HSE06 gives demicheleite-(Br) (BiSBr) (Pnma) a calculated bandgap of 2.7 eV. When BiSBr (Pnma) is measured, the band gap is 1.88 eV (SbSI type). HSE06+D3 predicts that LiAgTe2F10 (P-1) has a calculated bandgap of 5.5 eV. LDA gives VCoAs (Pnma) a calculated bandgap of 0.0 eV. r2SCAN+U predicts that GaAsO4 (C2/m) has a calculated bandgap of 2.1 eV. HSE06 gives CsPaS3 (Cmcm) a calculated bandgap of 2.5 eV. PBE gives GaTeCl (Pnnm) a calculated bandgap of 2.2 eV. HSE06 predicts that Sr2IrTaO6 (I4/m) has a calculated bandgap of 3.0 eV. HSE06 gives Li3Lu4AuO8 (Pm) a calculated bandgap of 4.2 eV. r2SCAN+rVV10 predicts that Ag3Bi3Sn2Se8 (C2/m) has a calculated bandgap of 0.0 eV. r2SCAN+rVV10 predicts that CdZnCl4 (P2/c) has a calculated bandgap of 4.4 eV. HSE06 with spin-orbit coupling predicts that Y2NbReN6 (R3) has a calculated bandgap of 2.0 eV. PBE predicts that LaOs2P2 (I4/mmm) has a calculated bandgap of 0.0 eV. r2SCAN+rVV10 predicts that CsTlCl2 (Imma) has a calculated bandgap of 3.0 eV. r2SCAN gives Ti2NiAl3 (Cmcm) a calculated bandgap of 0.0 eV. r2SCAN+rVV10 gives RbLi2InBr4 (Amm2) a calculated bandgap of 3.7 eV. HSE06 predicts that Sb2SeS2 (Cm) has a calculated bandgap of 1.5 eV. Measurements on Sb2SeS2 (alloy, Pnma) find a band gap of 1.42 eV (film, optical transmission). r2SCAN predicts that rock-salt RbBr (Fm-3m) has a calculated bandgap of 4.9 eV. Experimentally, RbBr (Fm-3m) has a band gap of 7.2 eV (rock salt, mostly low-temperature values). HSE06 predicts that K3AlBi2 (Ibam) has a calculated bandgap of 0.8 eV. HSE06 gives LiZrAsS (P3m1) a calculated bandgap of 0.7 eV. r2SCANh predicts that NaGeO(AsO4) (C2/c) has a calculated bandgap of 4.2 eV. HSE06 predicts that Cs2BaCaSb2 (P-4m2) has a calculated bandgap of 1.8 eV. HSE06 gives SbTeI (C2/m) a calculated bandgap of 1.2 eV. In experiments on SbTeI (phase not stated), the optical gap is 1.28 eV (in the basal plane, E perpendicular to c). r2SCAN+rVV10 predicts that SbF3 (R3m) has a calculated bandgap of 5.7 eV. When SbF3 (Ama2) is measured, the optical gap is 4.3 eV (UV-vis-NIR absorption edge). HSE06 gives RbNaTi2O5 (Cm) a calculated bandgap of 5.1 eV.